Calculated properties

[r²SCAN] alpha-Fe2O3 [R-3c], +1.5% biaxial strain in the (0001) plane: strain perpendicular to the (0001) plane = -1.441 %
[HSE06@PBE] MgCN2 [R-3m]: calculated smallest direct gap = 5.777 eV
[SevenNet-0 (machine-learned potential)] TlIn₃As₄ [P3m1, trigonal]: B_0 = 42 GPa
[PET-MAD-S 1.6 (machine-learned potential)] TaW₆ [I4/mmm, tetragonal]: lowest zone-centre optic mode frequency (negative when imaginary) = 72.74 cm⁻¹
[GGA-PBE] ordered MgS₀.₂Te₀.₈ [I4/mmm, tetragonal]: m_h* (harmonic average over directions) = 0.539 m_e
[r²SCAN] smithsonite (zinc carbonate): volume per atom = 9.3 Å3/atom; vs observed: volume = 9.39 Å³/atom (diffraction)
[r²SCAN] CuMg₄As₃ [P6̄m2, hexagonal]: electronic DOS in a window of about ±0.2 eV centered on the Fermi energy = 0.100 states/eV per atom
[GGA-PBE] Ti2V2AlN3 [P63mc]: cell parameter a = 2.960 Å, lattice parameter c = 22.95 Å, crystal density = 5.086 g/cm³, average nearest-neighbour interatomic distance = 2.135 Å, minimum first-shell coordination distance d_min of Ti = 2.023 Å, longest Ti–X distance (X = first-shell neighbor) = 2.131 Å
[GGA-PBEsol] yttrium metaborate [Ibam, orthorhombic], +1.2% biaxial strain in the (100) plane: CBM effective mass = 0.90 m_e
[PBE+D3(BJ)] WNbS₃Te [P3m1, trigonal]: crystal density = 7.201 g/cm³, average nearest-neighbour interatomic distance = 2.500 Å, cell parameter a = 3.231 Å, lattice parameter c = 12.77 Å, mean distance between the niobium site and the 6 closest atoms = 2.652 Å
[GGA-PBE] PtAgCuAl [F4̄3m, cubic]: volume per atom = 15.0 Å3/atom
[GGA-PBEsol] NaZnO₄ [P2/m, monoclinic], +0.75% uniaxial strain along [010]: volume per atom = 10.7 Å3/atom
[SevenNet-0 (machine-learned potential)] SiGe [R-3m]: volume per atom = 21.8 Å3/atom
[r2SCAN+D3(BJ)] LiBGeO4 [I-4], +2.4% biaxial strain in the (001) plane: calculated smallest direct gap = 5.732 eV
[GGA-PBE] ordered Sn₀.₂₅Si₀.₇₅ [P4̄m2, tetragonal], +1% biaxial strain in the (110) plane: cell parameter a = 4.067 Å, lattice parameter c = 5.848 Å, crystal density = 3.485 g/cm³, average nearest-neighbour interatomic distance = 2.465 Å, minimum first-shell coordination distance d_min of Sn = 2.592 Å, longest Sn–X distance (X = first-shell neighbor) = 2.592 Å
[GW (G0W0 from PBE)] HfSnO₄ [Cmmm, orthorhombic], -2.25% biaxial strain in the (001) plane: calculated E_g = 4.28 eV